When orthorhombic TiW intermetallic [Cmmm] is calculated with r²SCAN, the average volume per atom is 16.0 A^3/atom.
When tetragonal ordered HfVGe0.5Si0.5 [P4mm] is calculated with SevenNet-l3i5 (machine-learned potential), the compression modulus is 148 GPa.
When 2H-WSe2 is calculated with GFN1-xTB (tight binding) (remark: without LO-TO splitting), the maximum zone-center phonon frequency (no LO-TO splitting) is 311 1/cm. Experiment gives it a highest zone-centre phonon of 310 cm⁻¹ (resonant Raman scattering).
We ran PET-MAD-S 1.6 (machine-learned potential) on trigonal In2AlP2As [P3m1] and found that its G_Hill is 31.99 GPa, its E_Hill is 82.66 GPa, its elastic constant C11 is 113.8 GPa, its elastic constant C12 is 45.57 GPa, its elastic constant C13 is 36.87 GPa and its elastic constant C33 is 129.9 GPa.